According to PET-OMat-S (machine-learned potential), RhCu2Ag (P2/m) has an incompressibility of 146 GPa.

According to PBE0@PBE, a CuPt-ordered Ga2PAs(11-20) slab (R3m, no. 160) (slab thickness = 8.0 Å) has a valence band maximum below the vacuum level of 5.9 eV.

According to PBE, an InBi(001) slab (P4/nmm, no. 129) (slab thickness = 20.1 Å) has a mean nearest-neighbour distance of 3.127 Å, a vertical distance between the film's topmost and bottommost nuclei of 18.85 Å and a minimum distance between any two atoms of 3.077 Å.

At the PBEsol level, a Sb substitutional on Si (site 2 of 2) in CoNiSi2 (Pmn21, no. 31) (ε_biaxial = -1.5%, strain plane (100) in the ordered-cell basis, Sb doping level 25%) shows a cell length a of 3.515 Å, a length of lattice vector b of 5.088 Å, a unit cell dimension c of 5.634 Å, an average bond length at the dopant site (8 nearest neighbors) of 2.569 Å and a relative change in mean atomic volume of 9.004 %.

At the vdW-DF-cx level, a TiSi(100) slab (Cmmm, no. 65) (slab thickness = 3.7 Å) (remark: doubtful) shows an electronic density of states near the Fermi level (within about 0.2 eV) of 0.983 states/eV per atom.

At the PBE level, a thin film exposing the (110) face of Mg2Si (approximately 11 Å thick, with Pb on the outermost Mg sites) shows a mean nearest-neighbour distance of 2.752 Å, a vertical distance between the top and bottom atoms of 9.786 Å and a distance from a substituted site to the nearest host atom in the film of 2.817 Å.

According to LAK, HfZrGeSiO8 (I-4) (remark: doubtful) has a hole effective mass (harmonic mean over directions) of 1.605 m₀.

At the PBEsol level, a Si substitutional on P in In3PAs2 (P3m1, no. 156) (site fraction 1/4) shows a ΔE_sub of 1.5 eV.

At the PBE+D3 level, an AuCuSn2(10-10) slab (P-3m1, no. 164) (slab thickness = 14.7 Å) (remark: doubtful: it includes the strain energy of another functional's geometry) shows a surface energy per unit area of 1.0 J/m2.

According to PBE, a PtCoOSe(11-20) slab (R3m, no. 160) (slab thickness = 9.4 Å) has an electronic density of states near the Fermi level (within about 0.2 eV) of 0.820 states/eV per atom.

According to MACE-MPA-0 (machine-learned potential), Mg4Zn3O7 (C2/m, no. 12) has an incompressibility of 161 GPa.

At the LDA level, Cd2ZnS3 (C2, no. 5) shows a formation energy of -0.8 eV atom⁻¹.

At the PBE0@PBE level, HfZrO4 (P21/m) shows a calculated widest gap in the density of states around EF of 6.953 eV and a calculated HOMO-LUMO gap of 6.953 eV.

According to Stillinger-Weber (force field), a HgZnSe2(11-20) slab (R3m, no. 160) (slab thickness = 8.5 Å) has a surface energy per unit area of 0.7 J/m2.

According to PBEsol, Sn substituting for As in Ag3AsO4 (P-43n) (1 in 4) (remark: doubtful: it includes the strain energy of another functional's geometry) has a ΔE_sub of 0.3 eV.

At the PBEsol level, CrSb2 (Pnnm) (remark: not the ground state) shows a V/N of 21 Å³ per atom. When CrSb2 (Pnnm) is measured, the volume is 22.59 Å³/atom (diffraction).